Calculated properties

Crystal  Symmetry  observed  Method  Remark  Calculated energy gap [eV]
In2GeS  I-42d  -  r2SCAN+rVV10  -  0.40
MgAg2SiS4  No. 121  -  r2SCAN meta-GGA  -  1.98
OsHgO4  No. 13  -  HSE06 hybrid DFT  -  1.07
NdSiSe3  P21/c  -  HSE06 hybrid DFT  4f levels left out  2.73
Hf2ZnO5  No. 63  -  HSE06 hybrid DFT  -  5.69
LiCdBO3  P-1  -  HSE06 hybrid DFT  -  4.26
FeTi3  No. 71  -  r2SCAN meta-GGA  -  0.00
YInB2O6  No. 148  -  r2SCANh  -  5.67
TiSrTeO6  No. 149  -  HSE06 hybrid DFT  -  4.30
GaSc3S6  No. 146  -  r2SCAN meta-GGA  -  1.53
CaFe2O4-type Y2SrO4  -  band gap = 6.1 eV (vacuum-ultraviolet reflectance)  HSE06 hybrid DFT  -  5.30
Sc10As3Te3  No. 189  -  DFT (PBEsol)  -  0.00
Co3O5B ludwigite  -  -  r2SCAN+U  -  1.73
Hf7Sr2O16  No. 148  -  HSE06 hybrid DFT  -  6.16
ScLiTeSe  No. 156  -  DD-r2SCANH with spin-orbit coupling  -  1.87
ZnZrCl6  P-31c  -  HSE06 hybrid DFT  -  4.61